DFT results

orthorhombic LuWN3 [Ama2] by r2SCAN → mean electron mass 1.02 m_e
TiNbCuAl5 [P4/mmm] by PET-OMat-S (machine-learned potential) → volume 15.7 Å³/atom
rhombohedral WCl3 [R-3c] by mTASK (remark: doubtful: a missing or small moment may come from starting with too little spin, or none) → density of states within about 0.2 eV of the Fermi level 0.776 states/eV per atom
CdMg5S4Te2 [P3m1] by HSE06 → volume 26.4 Å³/atom
rhombohedral CdInPSe [R3m] by LDA → volume 25.8 Å³/atom
orthorhombic RuRh3 [Pmmm] by PET-MAD-S 1.6 (machine-learned potential) → volume 13.6 Å³/atom
orthorhombic InGa5P6 [Pmm2] by PBEsol → lowest optical phonon at the zone centre (negative if imaginary) 61.39 cm⁻¹, mean electronic relative permittivity 10.82, mean lattice thermal conductivity at 300 K 43.59 W/(m K), mean lattice thermal conductivity at 300 K with a single isotope of each element 45.76 W/(m K), long-wavelength refractive index (mean over directions) 3.289
monoclinic KAuI2 [C2/m] by HSE06 → theoretical band gap 4.21 eV
tetragonal AgPbSeF [P4/nmm], -1.5% (001) biaxial strain, out-of-plane dimension fixed by N12 (remark: without LO-TO splitting) → top optical phonon 253 cm-1
rhombohedral Mg2In2O5 [R3m], +3% strain along the [0001] axis, no transverse cell relaxation by PBEsol+D3(BJ) → theoretical smallest direct gap 1.517 eV
ScAl4N5 [I4/m] by r2SCAN → hole mass (harmonic mean over directions) 0.510 m_e
tetragonal LaScS2 [P4/mmm] by PBEsol → lowest optical phonon at the zone centre (negative if imaginary) 99.80 cm⁻¹
hexagonal Nb4B2SnO [P-6m2] by LDA → volume 13.6 Å³/atom
monoclinic NaS [C2/m] by LC-ωPBE → volume 20.6 Å³/atom; vs expt.: NaS (R-3m): volume 26.23 Å³/atom (diffraction)
Ti2AlN MAX phase, uniaxially strained by -2% along [1-100] by PBEsol → volume 12.7 Å³/atom
tetragonal SrHfSb [I4/mmm] by revTPSS (remark: doubtful: it includes the strain energy of another functional's geometry) → energy of formation -0.64 eV/atom
tetragonal TiMo7 [P4/mmm], -3% equibiaxial strain in (001) by r2SCAN → strain normal to the (001) plane 2.170 %
La2Ga2Te3Se [Pm] by PBEsol → mean electron mass 0.52 m_e
orthorhombic Ge [Cmcm] by PET-OMAD-S (machine-learned potential) → elastic Debye temperature 284.6 K; vs expt.: Ge (Fd-3m): Debye temperature 374 K (compiled low-temperature limit)
tetragonal TaCoRh2 [P4/mmm] by LDA → density of states within about 0.2 eV of the Fermi level 0.696 states/eV per atom, mean Fermi velocity 3.978 10⁵ m/s
monoclinic VZr2Se2S4 [C2/m] by r2SCAN+D3(BJ) → volume 22.1 Å³/atom
hexagonal ordered W0.5Mo0.5S2 [P-6m2], uniaxially strained by -3% along [11-20] by BEEF-vdW → theoretical smallest direct gap 1.530 eV; vs expt.: unstrained W0.5Mo0.5S2 (alloy, P63/mmc): smallest direct gap 1.92 eV (80 K, reflectance)
Al4NAs3 [Amm2], +3% biaxial strain in the (010) plane by r2SCAN → lattice constant a 3.897 Å, lattice constant b 7.488 Å, lattice constant c 10.98 Å, density 3.593 g/cm³, mean distance to the nearest neighbour 2.209 Å, shortest distance from As to its first shell of neighbours 2.366 Å
tetragonal NaCuMgSnSe4 [I-4] by PBEsol → theoretical band gap 0.37 eV